formula & space group & case & method & remark & result & measured \\
\hline
HgGa$_2$S$_4$ (mercury gallium sulfide) & Ama2, No. 40 & (001) in-plane biaxial strain of +1.2% & HSE06@PBE & - & computed band-gap energy 1.60 eV & unstrained HgGa2S4 (phase not stated): band gap = 2.84 eV (direct) \\
Nb$_2$O$_8$TaV & P2/m, No. 10 & (100) in-plane biaxial strain of -0.5% & MACE-MPA-0 (machine-learned potential) & - & volume 12.1 A^3/atom & - \\
Be$_3$CoO$_4$ & Amm2, No. 38 & - & r2SCAN+rVV10 & not the ground state & magnetization M 0.38 μB per atom & - \\
IrPtSi$_2$ & Pmn2$_1$, No. 31 & - & r2SCAN & doubtful: it includes the strain energy of another functional's geometry & E$_{form}$ -0.77 eV atom⁻¹ & - \\
F$_7$HfInMn & Cmcm, No. 63 & - & r2SCAN & - & computed band gap on the k-point mesh, which may exceed the true gap (0 if below 0.1 eV) 3.84 eV & - \\
CdNa$_2$Pb & F$\bar{4}$3m, No. 216 & - & r2SCAN+SOC & - & volume 25.1 A^3/atom & volume = 25.22 Å³/atom (diffraction) \\
HfTe$_2$ (hafnium(IV) telluride) & P6$_3$/mmc, No. 194 & - & r2SCAN+rVV10 & - & volume 31.2 A^3/atom & - \\
WS2 & - & sheet & optB88-vdW & - & lowest optical phonon frequency at Γ (imaginary shown as negative) 283.9 cm-1 & - \\
As$_3$Ga$_2$In & Imm2, No. 44 & - & LDA & - & volume 23.9 A^3/atom & - \\
bcc tantalum metal & - & P = 3 GPa & EAM (force field) & - & volume 17.7 A^3/atom & Ta (Im-3m) at ambient pressure: volume = 18.01 Å³/atom (diffraction) \\
Al$_3$GaInN$_5$ & R3m, No. 160 & (0001) in-plane biaxial strain of +1% & PBE & - & cell length a 3.249 Å; lattice parameter c 39.62 Å; density ρ 4.615 g cm⁻³; average nearest-neighbor distance 1.934 Å; shortest N nearest-neighbour distance 1.873 Å; longest N–X distance (X = first-shell neighbor) 2.095 Å & - \\
Fe$_3$Mn & P4/mmm, No. 123 & (110) in-plane biaxial strain of +2% & LDA & - & N(E) within ~0.2 eV of E$_F$ 1.334 states/eV per atom; average Fermi velocity 2.286 10⁵ m/s; spin polarisation near the Fermi level 48.26 %; largest local magnetic moment (spin contribution) 2.087 Bohr magnetons & - \\
HfO$_6$Ti$_2$ & C222, No. 21 & P = 2 GPa & PBE & - & volume 21.0 A^3/atom & - \\
beta-Si3N4 & P63/m & started as P63 & LDA & doubtful: it includes the strain energy of another functional's geometry & relative energy vs. the P63/m polymorph -0.07 meV per atom & - \\
In$_2$O$_6$W & P4$_2$/mnm, No. 136 & (001) in-plane biaxial strain of -1% & PBE & - & out-of-plane strain ε$_⊥$ for the (001) orientation 0.706 % & - \\
HfTa2ZrSi4 & Pmm2 & - & revTPSS & - & N(E) within ~0.2 eV of E$_F$ 0.399 states/eV per atom & - \\
wilkmanite (trinickel tetraselenide) & C2/m, No. 12 & - & PBE & - & cell length a 11.98 Å; lattice parameter b 3.678 Å; lattice parameter c 6.210 Å; density ρ 6.923 g cm⁻³; average nearest-neighbor distance 2.429 Å; conventional unit cell angle β 120.4 degrees & a = 12.15 Å (powder, diffraction, on the paper's own axes), density = 6.96 g/cm³ (wilkmanite, X-ray density) \\
Ni$_5$Se$_8$ & C2/m, No. 12 & - & PBE & - & N(E) within ~0.4 eV of E$_F$ 0.603 states/eV per atom & - \\
In$_2$GaAlO$_6$ & P-6m2 & [0001], [11-20] shear strain component = +3% & HSE06@PBE & - & computed band-gap energy 3.13 eV & - \\
Al$_2$GaIn$_2$P$_5$ & Cm, No. 8 & (001) in-plane biaxial strain of -3% & mBJ & - & computed minimum direct energy gap 2.431 eV & - \\
W3MoS4Se4 & P3m1 & -3% biaxial strain in the (0001) plane & GFN1-xTB (tight binding) & - & strain-induced change in total energy 22.09 meV per atom; mean in-plane stress (negative in compression) -6.958 GPa & - \\
NbC$_2$ (niobium dicarbide) & P6/mmm, No. 191 & - & PET-MAD-S 1.6 (machine-learned potential) & doubtful: it relaxed to a cell whose proportions differ from the given one's by over 8% & C$_{11}$ -574.9 GPa; C$_{12}$ 1085 GPa; C$_{13}$ 183.0 GPa; C$_{33}$ 348.6 GPa; C$_{44}$ 43.94 GPa & - \\
Fe4Co3Pt & Cmmm & +1% uniaxial strain along [010] & PBE & - & magnetization M 2.13 μB per atom & - \\
Ge$_2$N$_4$Si & Pm, No. 6 & +2.4% shear deformation between [001] and [010] & HSE06@PBE & - & computed band-gap energy 4.39 eV & - \\